gamma-CoV2O6: theory against experiment

Net moment: experiment: 0.3222 μB (saturation moment per atom, powder, in a saturating field, 2 K, magnetisation isotherm); 0.3556 μB (saturation moment per atom, single crystal, in a saturating field, magnetisation) | calculated: r2SCAN+U 0.333 μB/atom; r2SCAN 0.111 μB/atom; PBE+U 0.111 μB/atom
Volume: experiment: 11.04 Å³/atom (diffraction) | calculated: HSE06 11.24 Å³/atom; r2SCAN+U 11.06 Å³/atom; PBE+U 11.55 Å³/atom